Al2SiO4(OH)2 (space group Pnma, #62)
functional: optB88-vdW
formation energy per atom: -2.60 eV atom⁻¹

AlB2-type MnB2
functional: HSEsol
formation energy per atom: -0.26 eV atom⁻¹
experiment: formation enthalpy = -94.14 kJ/mol (298 K)

monazite CePO4
functional: optB86b-vdW
formation energy per atom: -3.07 eV atom⁻¹
experiment: formation enthalpy = -3.392 eV/atom (powder, 298 K, oxide melt solution calorimetry)

wurtzite MgTe
functional: B3LYP
formation energy per atom: -1.20 eV atom⁻¹
experiment: formation enthalpy = -208 kJ/mol, or -1.08 eV/atom (powder, tabulated experimental enthalpy)